crystal & space group & functional & result & experiment \\
\hline
orthorhombic PbSnS2 & Pmc21 & r²SCAN shifted to the HSE06 gap+SOC & long-wavelength refractive index 3.51; high-frequency dielectric constant 12.4; RI at 589 nm 4.38; long-wavelength birefringence 0.247; optical birefringence at 589 nm 0.275; direct absorption onset at α = 1 μm⁻¹ 1.36 eV & - \\
monoclinic PdRuO4 & P21/c & r²SCAN shifted to the HSE06 gap & calculated onset–gap separation (E_onset − E_gap) 0.05 eV; direct absorption onset at α = 10 μm⁻¹ 1.04 eV; α_direct at λ = 589 nm 48 per μm; ideal solar cell efficiency for a 0.5 μm thick absorber with direct absorption only 23.4 % & - \\
monoclinic Sr2RhHfO6 & C2/m & r²SCAN & local magnetic moment on Rh 0.50 μB & - \\
tetragonal Mg2Rh5InB2 & P4/mbm & r²SCAN & ε2^inter(0.5 eV) 60; ε2^inter(0.75 eV) 47; ε2^inter(1 eV) 24; ε2^inter(1.25 eV) 18; ε2^inter(1.5 eV) 15; ε2^inter(2 eV) 17 & - \\
orthorhombic BaCaMnS3 & Cmcm & r²SCAN+rVV10 shifted to the HSE06 gap & direct absorption onset at α = 1 μm⁻¹ 3.39 eV; calculated onset–gap separation (E_onset − E_gap) 0.59 eV; direct absorption onset at α = 10 μm⁻¹ 3.66 eV; α_direct at λ = 589 nm 0.00 per μm; ideal solar cell efficiency for a 0.5 μm thick absorber with direct absorption only 1.8 % & - \\
K3SrNp2O9 & P-3m1 & r²SCAN & DOS(EF) (with SOC) 0.74 per eV per atom & - \\
stannite Cu2CoSnSe4 & - & r²SCAN & hydrostatic pressure coefficient of the energy gap 3.8 meV/GPa; calculated derivative of the band gap with respect to ln V -0.25 eV; calculated derivative of the smallest direct gap with respect to ln V -1.25 eV; fractional change in magnetic moment per fractional change in volume 0.25; bulk modulus under hydrostatic loading 64.9 GPa & bulk modulus = 51.2 GPa (stannite, ceramic, 300 K, ultrasonic) \\
monoclinic ZnIn2F4 & P21/m & r²SCAN+rVV10 shifted to the HSE06 gap & calculated onset–gap separation (E_onset − E_gap) 0.12 eV; direct absorption onset at α = 10 μm⁻¹ 2.14 eV; ideal solar cell efficiency for a 0.5 μm thick absorber with direct absorption only 28.6 % & - \\
ZrMn2C2 & P-3m1 & r²SCAN & optical dielectric constant (real part, 633 nm) -0.60; Im(ε) at 633 nm 17 & - \\
monoclinic Sc2Nb3Si4 & P21/c & r²SCAN & average volume of scandium atoms by Bader partitioning 11.2 Å3; average volume of niobium atoms by Bader partitioning 15.7 Å3; average volume of silicon atoms by Bader partitioning 20.4 Å3 & - \\
monoclinic Cr5S8 & C2/m & r²SCAN & shortest Cr–S distance 2.33 angstrom & - \\
orthorhombic YInTe2 & Amm2 & r²SCAN+rVV10 & shortest In–Te distance 2.84 angstrom; shortest Y–In distance 3.18 angstrom & - \\
tetragonal ScHf2Ga9 & P4/mmm & r²SCAN & unscreened Drude ħω_p 6.59 eV; ħω of the lowest plasmon 15.07 eV; plasmonic figure of merit −ε′/ε″ at 633 nm 0.22; solar absorptivity of the opaque material 29 %; daylight transmittance of a 10 nm film 18 %; spectral width of the hyperbolic regime 0.00 eV & - \\
orthorhombic Ta2W & Cmcm & r²SCAN & W-site Vzz -1.41 ×10²¹ V/m²; W-site field-gradient asymmetry parameter 0.91 & - \\
HfTa2Ru3 & P4/mmm & r²SCAN & ratio of absorption cross-section to particle volume for a small sphere suspended in water at wavelengths of 400 to 700 nm 7.9 μm²/μm³; ratio of absorption cross-section to particle volume for a small sphere suspended in water at wavelengths of 700 to 1350 nm 7.2 μm²/μm³ & - \\
hexagonal ZrFe6Ge6 & P6/mmm & r²SCAN & fractional change in magnetic moment per fractional change in volume 0.81; bulk modulus under hydrostatic loading 143 GPa & - \\